Within PET-OMat-S (machine-learned potential), MgAs4 [P21/c] is found to have a VRH shear modulus G of 25.88 GPa, an isotropic Young's modulus in the Voigt–Reuss–Hill (VRH) scheme of 64.76 GPa, an ω_max(Γ) of the simulation cell of 276.5 cm-1, a ν_VRH of 0.251, a polycrystalline longitudinal sound velocity of 4.172 km s⁻¹ and a vt (polycrystal) of 2.405 km s⁻¹. Within DFT-LDA, a neutral sulfur-on-tin antisite (SSn) in PdSnS4 [C2/m] (supercell size: 36 atoms, reference: pure elements) (remark: doubtful: it includes the strain energy of another functional's geometry) is found to have a defect formation enthalpy ΔHf of 2.51 eV. TiPd [P4/mmm] was studied in HSE, where its density of states N(E) averaged over approximately EF ± 0.2 eV equals 0.920 states/eV per atom and its Fermi-surface average of vF equals 4.609 10⁵ m/s. A neutral indium-site vacancy (VIn) (site 2 of 2) in ordered In0.375Ga0.625P [Pmm2] (supercell size: 32 atoms, reference: pure elements) was studied in PET-OMat-S (machine-learned potential), where its defect formation enthalpy ΔHf equals 3.65 eV. The (11-20) surface plane of MgTlO6I [P312] (5.2 Å thin film) was studied in r²SCAN, where its E_surf equals 1.11 J m⁻². Within PBEsol+DMFT, the (110) surface of BaRu2O8 [C2/m] (9.4 Å film) is found to have a theoretical band gap of 0.00 eV. Experiment gives bulk CaSnO3 (R-3) a band gap of 4.4 eV (powder, optical absorption). Within HSE, the (10-11) surface plane of ilmenite-type CaSnO3 (13.6 Å thin film) is found to have a theoretical band gap of 3.75 eV. Within optB88-vdW, the (11-20) surface of TiTaCN [R3m] (6.1 Å film) is found to have a workfunction of 4.09 eV. Within r²SCAN, indium incorporated on the zirconium sublattice (InZr) in c-Zr3N4 (site fraction 1/12) is found to have a ΔE_sub of 6.15 eV. Within HSE, MgYAg6 [C2/m] is found to have a density of states N(E) averaged over approximately EF ± 0.4 eV of 0.326 states/eV per atom. La substituting for Sr in Sr2MgPd3Ge4 [C222] (1 in 6) was studied in r²SCAN, where its unit-cell parameter a equals 6.186 Å, its b equals 6.196 Å, its c equals 10.63 Å, its average distance from the dopant site to its 16 nearest neighbors equals 3.383 Å and its relative change in volume per atom equals -0.373 %. Within GGA-PBEsol, vanadium incorporated on the niobium sublattice in Nb2NiSi2 [Immm] (25% V-doped) is found to have a density of states N(E) averaged over approximately EF ± 0.4 eV of 0.417 states/eV per atom. Within GGA-PBEsol, the (100) surface plane of Sc2GeTe4 [I-4m2] (5.8 Å thin film) is found to have an E_surf of 0.27 J m⁻². Selenium incorporated on the bromine sublattice (SeBr) in EuHBr [P4/nmm] (site fraction 1/8) was studied in GGA-PBEsol, where its total spin moment per cell equals 55 μ_B and its maximum local spin moment equals 6.688 μ_B. Within HSE06+D3, a two-dimensional (2D) nanosheet of TaO2I [Cmcm] (1-layer slab) is found to have a theoretical lowest direct bandgap of 1.997 eV. The (101) surface plane of Ba2Zn [I4/mcm] (8.2 Å thin film) was studied in r²SCAN, where its workfunction equals 2.44 eV.